formula & symmetry & system & method & remark & result & expt. \\
\hline
B3 In1 N4 & P3m1 & - & PBEsol & - & volume 7.9 Å³ per atom & - \\
Re1 S4 Se4 W3 & P3m1 & +1% biaxial strain in the (0001) plane & GFN1-xTB (tight binding) & - & density of states within about 0.4 eV of the Fermi level 0.247 states/eV per atom & - \\
4H-Cu & P6$_{3}$/mmc & - & SevenNet-l3i5 (machine-learned potential) & - & volume 11.8 Å³ per atom & Cu (Fm-3m): volume = 11.60 Å³/atom (diffraction) \\
spinel HgCr$_{2}$S$_{4}$ & - & - & PBE & - & net moment 0.86 μB per atom & saturation moment per atom = 0.78 μB (spinel, in a saturating field, metamagnetic, spiral order in zero field) \\
Ca1 Ge2 & P$\bar{3}$m1 & - & PET-OMat-S (machine-learned potential) & - & elastic Debye temperature 311.4 K & - \\
Au1 Mn2 O4 Ti1 & Pmmm & - & LDA (VWN) & - & calculated band gap 0.00 eV & - \\
Al1 H6 La1 & R$\bar{3}$m & - & MACE-MPA-0+D3(BJ) (machine-learned potential) & - & lowest optical phonon at the zone centre (negative if imaginary) -277.6 cm⁻¹ & - \\
ScCo4Si & P-6m2 & - & PBE & - & net moment 0.69 μB per atom & - \\
O6 Pb2 Ti1 Zr1 & Pmm2 & - & LDA & doubtful & mean electron mass 0.86 electron masses & - \\
Al1 Ga1 O8 Os4 & F$\bar{4}$3m & - & r2SCAN & - & net moment 0.15 μB per atom & - \\
Hf1 O8 Ti2 Zr1 & P$\bar{4}$m2 & -1.6% biaxial strain in the (110) plane & AM05 & - & volume 12.6 Å³ per atom & - \\
Ba2LaRuO6 & C2/m & at 5 GPa & RPBE & doubtful: it includes the strain energy of another functional's geometry & enthalpy relative to the R-3 structure 0.040 meV/atom & - \\